crystal, space group, functional, mean atomic volume [Å³ per atom], experiment
CaIrCuGe2, I-4m2, r²SCAN, 18, -
AgIn2, Fm-3m, r²SCAN, 24, AgIn2 (I4/mcm): volume 22.17 Å³/atom (diffraction)
Li4FeCrO6, P1, r2SCAN+U, 8, -
Na2CeHfTe4, P2/m, r2SCAN+rVV10, 30, -
MoW5V4, C2/m, r²SCAN, 15, -
Sn2Pb3SrSe6, C2/m, r2SCAN+rVV10, 29, -
TiLa3K3S8, R-3m, r2SCAN+rVV10, 29, -
MgIrSn, F-43m, r²SCAN, 20, -
Tl2LiCl3, Pnma, r2SCAN+rVV10, 27, -
Gd2O2(CO3), Ama2, r²SCAN, 13, -
NpPbK2Se4, P2/m, r2SCAN+rVV10, 30, -
GaInRh2Fe2Ti2, P-4m2, r²SCAN, 14, -
HfCu2Al5, I4/mmm, r²SCAN, 15, -
BiNd2, I4/mmm, r2SCAN+rVV10, 32, -
Pt5Fe2Mo, Pbam, r²SCAN, 15, -
Al2TiHf, P4/mmm, r²SCAN, 17, -